Computed values

Compound  Symmetry  System  experiment  Functional  Remark  Result
monoclinic ZnCd$_{2}$Te$_{3}$  Cc, No. 9  (101) surface plane  -  r2SCAN+rVV10  -  surface energy 0.39 J/m²
2H-barium nickelate  P6$_{3}$/mmc, No. 194  -  -  r2SCAN+U  -  energy of formation -1.88 eV per atom
orthorhombic C$_{2}$ONSF  Pca2$_{1}$, No. 29  -  -  GW (G0W0@r2SCAN)  -  computed band gap 6.84 eV
Ba3SiO5  I4/mcm  -  -  r2SCAN+rVV10  -  shear modulus 43 GPa; Young's modulus 111 GPa
tetragonal TaCuAg$_{2}$Te$_{4}$  P$\bar{4}$2m, No. 111  -  -  r2SCAN+rVV10  -  shear modulus 14 GPa; Young's modulus 36 GPa
trigonal BiIn$_{2}$Se  P$\bar{3}$m1, No. 164  (11$\bar{2}$3) surface plane  -  r2SCAN+rVV10  -  surface energy 0.47 J/m²
BaAs2  Pc  -  -  HSE06, with r2SCAN's spin-orbit correction  -  computed band gap in the cell 0.87 eV
orthorhombic TaTiSi  Fddd, No. 70  (012) surface plane  -  DFT (r2SCAN)  -  work function 4.09 eV
monoclinic V$_{3}$Ti$_{2}$C$_{4}$  C2/m, No. 12  (101) surface plane  -  DFT (r2SCAN)  -  surface energy 2.13 J/m²
monoclinic MnLaSrSbO$_{6}$  Pc, No. 7  -  -  DFT (r2SCAN)  -  largest atomic moment 4.14 μB; magnetisation 0.00 T; lead of parallel spins over the best other order -24 meV per magnetic atom
orthorhombic potassium zirconate  Pnma, No. 62  -  -  DFT (r2SCAN)  -  bulk modulus 51 GPa
orthorhombic Lu$_{2}$PbS$_{4}$  Pnma, No. 62  element: Pb  -  r2SCAN, harmonic  -  root-mean-square displacement of Pb along one axis at 298 K by r2SCAN 0.159 Å
rhombohedral Zn$_{2}$TeSe  R3m, No. 160  (11$\bar{2}$0) surface plane  -  r2SCAN+rVV10  -  ionization potential 5.53 eV
orthorhombic MoZrN$_{2}$  Pnma, No. 62  (212) surface plane  -  DFT (r2SCAN)  -  work function 3.41 eV
orthorhombic dimanganese boride  -  (013) surface plane  -  DFT (r2SCAN)  -  surface energy 2.61 J/m²
alpha-LiAlH4  P21/c  (11-1) surface  -  DFT (r2SCAN)  perhaps lowered by a distortion  surface energy 0.22 J/m²
rock-salt GaN  Fm-3m  -  -  DFT (r2SCAN)  -  net moment 0.00 μB per atom
Sr10MnRu4O20  I4/mmm  -  -  DFT (r2SCAN)  -  density 5.79 g/cm³; energy above competing phases 5 meV/atom; cohesive energy 5.38 eV/atom; states at Fermi level 0.20 per eV per atom
hexagonal AuSrP  P6$_{3}$/mmc, No. 194  -  -  the RPA on formation and cohesion (on r2SCAN's orbitals)  -  cohesive energy by the RPA 3.68 eV per atom; formation energy by the RPA -0.962 eV per atom
cyclododecasulfur (sulfur)  -  -  S (Fddd): cohesive energy = 66.4 kcal/mol (heat of sublimation)  diffusion Monte Carlo on cohesion (with LDA's fixed nodes)  -  cohesive energy by diffusion Monte Carlo 2.87 eV per atom
Ti2Pd2Cu  Cmcm  (100) surface  -  DFT (r2SCAN)  -  work function 4.63 eV
hollandite-type manganese dioxide  -  -  MnO2 (pyrolusite, P42/mnm): band gap = 0.25 eV  r2SCAN+U  -  computed least direct gap 1.99 eV
Zr3Te2  I4/mmm  -  -  DFT (r2SCAN)  -  mass that the first step takes up as H2 0.19 %
tetragonal Na$_{4}$OBr$_{2}$  I4/mmm, No. 139  -  volume = 21.77 Å³/atom (diffraction)  DFT (r2SCAN)  -  volume 21.3 Å³ per atom